First-principles data

[DFT-HSE06] rhombohedral SrLaTeSe (space group No. 160), (11-20)-oriented surface, film thickness 8.8 Å: calculated E_gap = 0.00 eV
[HISS] tetragonal Fe2Pt3Ni (space group No. 123), (101)-oriented surface, film thickness 10.4 Å: calculated E_gap = 0.00 eV
[DFT-PBEsol] orthorhombic Fe3Co4 (space group No. 69): calculated E_gap = 0.00 eV
[DFT-r2SCAN] trigonal Ga3Al2SbN3As3 (space group No. 157), (10-10)-oriented surface, film thickness 10.3 Å: ionisation energy = 4.78 eV
[r²SCAN+D3(BJ)] monoclinic Y4CNSe2 (space group No. 10), neutral N vacancy, 32-atom supercell, referenced to the pure elements (remark: doubtful: it includes the strain energy of another functional's geometry): E_f = 4.29 eV
[DFT-PBEsol] rhombohedral Ta2Nb5 (space group No. 166): bulk elastic modulus = 189 GPa
[DFT-r2SCAN] KFeFCl2 (space group P4/mmm), Ba substituting for K, 1 in 6: unit-cell parameter a = 5.064 Å, unit cell dimension c = 3.970 Å, mean distance between the dopant and its 22 nearest neighbours = 3.669 Å, ΔV/V (per-atom volumes) = 1.396 %
[DFT (LDA)] tetragonal Sc2VAsO8 (space group No. 119): median optical transition energy E_med = 6.814 eV
[DFT-HSE06] rhombohedral Ti5V8 (space group No. 166): DOS near EF (about ±0.4 eV) = 1.247 states/eV per atom
[optB86b-vdW] triclinic Y6Ag6Al15Ge (space group No. 1): DOS near EF (about ±0.4 eV) = 0.389 states/eV per atom
[DFT-PBEsol] Sr2Cu2ZnO2S2 (space group I4/mmm): calculated maximum bandgap in the neighbourhood of the Fermi energy = 0.709 eV, calculated HOMO-LUMO gap = 0.709 eV [measured: band gap = 2.7 eV]
[DFT-HSE06] monoclinic Pt5Ag3 (space group No. 8), neutral Pt vacancy (site 3 of 3), 32-atom simulation cell, Pt-rich chemical potentials (remark: doubtful: it includes the strain energy of another functional's geometry): E_f = 1.52 eV
[DFT-HSE06] trigonal PdNi2InSb (space group No. 156), (11-20)-oriented surface, film thickness 6.3 Å: electron work function = 4.54 eV
[DFT-HSE06] Cu2Sn3, (0001) film, about 13 Å thick: DOS near EF (about ±0.2 eV) = 0.428 states/eV per atom
[DFT-HSE06] orthorhombic Ta6Mo5Co (space group No. 71), (001)-oriented surface, film thickness 13.5 Å: electron work function = 4.78 eV
[DFT-PBEsol] Ge3Si2 (space group I-4m2), neutral Si vacancy (site 1 of 2), 30-atom cell, Ge-rich: E_f = 2.63 eV
[r²SCAN+D3(BJ)] Cs2TaBr2I4 (space group C2/m), Ba substituting for Cs, 1 in 8: substitutional energy = -0.80 eV
[PBEsol+DMFT] monoclinic BiRhBr6 (space group No. 5), atomically thin sheet, layer count 1: largest paramagnetic-state d-shell local moment at long times = 0.000 μ_B, largest instantaneous d-electron local moment = 1.120 μ_B
[DFT-r2SCAN] Ti6O (space group Cmmm), (100) surface, 8.8 Å film: calculated E_gap = 0.00 eV
[DFT-HSE06] monoclinic TiNb2C2 (space group No. 15), (110)-oriented surface, film thickness 4.4 Å: DOS near EF (about ±0.2 eV) = 0.297 states/eV per atom
[DFT-r2SCAN] monoclinic K2Sn2S5 (space group No. 15), substitutional Se impurity at the S site (site 1 of 3), substituted fraction x = 1/20: substitutional energy = 0.06 eV
[SCAN+rVV10] orthorhombic Nb2Ir2GaBi (space group No. 43), substitutional Os impurity at the Ir site, substituted fraction x = 1/8: calculated maximum bandgap in the neighbourhood of the Fermi energy = 0.601 eV, calculated HOMO-LUMO gap = 0.000 eV
[AM05] trigonal Fe3Co5 (space group No. 156), substitutional Au impurity at the Co site (site 1 of 5), Au doping level: 20%: DOS near EF (about ±0.4 eV) = 1.238 states/eV per atom, spin polarization around the Fermi energy = -61.85 %, highest spin magnetic moment among all atomic sites = 2.701 μ_B
[DFT-r2SCAN] monoclinic Pd2NiAu3Sn6 (space group No. 12), (110)-oriented surface, film thickness 4.0 Å: electron work function = 4.36 eV